Simulation summary

Pt (space group No. 225); r2SCAN; density ρ 21.18 g/cm3; decomposition energy ΔE_d (compound minus competing phases) 2 meV per atom; cohesive energy 5.68 eV atom⁻¹ [expt.: density 21.4 g/cm³ (fcc, 293 K), cohesive energy 565.7 kJ/mol (heat of sublimation)]
Ga2Ir (space group No. 63); r²SCAN+rVV10; cell volume per atom 15 Å³ per atom [expt.: volume 15.32 Å³/atom (diffraction)]
ZnGdCsO3 (space group No. 63); r2SCAN (remark: without LO-TO splitting); highest optical phonon frequency at Γ 546 cm^-1
FeMnSi2 (space group No. 4); r²SCAN+DMFT at 600 K with a fixed double counting; daylight transmittance of a 10 nm film of the metal from dynamical mean-field theory 30 %; PM-phase bandgap E_g in the DMFT calculation of optical spectra 0.0 eV; DMFT optical spectral weight below 0.5 eV relative to band theory 91 %; absorption coefficient at a wavelength of 5000 nm from dynamical mean-field theory 16.3 per μm; 5000 nm optical reflectivity within DMFT 74 %; share of incident solar energy absorbed by a flat surface in DMFT 53.7 %
LaAg10Al2 (space group Fmmm), (012) surface; r2SCAN; surface energy 1.1 J/m²
Bi3SnPt2 (space group No. 4); r²SCAN+rVV10; E_f -0.3 eV atom⁻¹
Ge4Te3Se (space group No. 13); HSE06; calculated E_g (direct) 0.67 eV
In3PdBa2 (space group No. 8); r2SCAN; density ρ 6.47 g/cm3; decomposition energy ΔE_d (compound minus competing phases) 37 meV per atom; cohesive energy 3.20 eV atom⁻¹; DOS at the Fermi level 0.28 per eV per atom
GaGeI (space group No. 63); r²SCAN+rVV10; density ρ 4.98 g/cm3; decomposition energy ΔE_d (compound minus competing phases) -8 meV per atom; cohesive energy 3.13 eV atom⁻¹
YSc3O6 (space group P21/m); an independent-particle absorption spectrum (r²SCAN, shifted to HSE06's gap); calculated absorption onset offset E_onset − E_g 0.76 eV
PbLi4O4 (space group No. 63); r2SCAN; percentage of the positive CTE contribution offset by negative-Grüneisen modes at 300 K (r2SCAN) 2 %; fully quasi-harmonic mean linear thermal expansivity at T = 300 K computed with r2SCAN 16.0 ppm/°C; Eα² at 300 K (Young's modulus E, mean linear CTE α from r2SCAN) 23.7 J/(m³ K²)
ZnCu2GeTe2S2 (space group No. 31); HSE06; calculated E_g (direct) 1.56 eV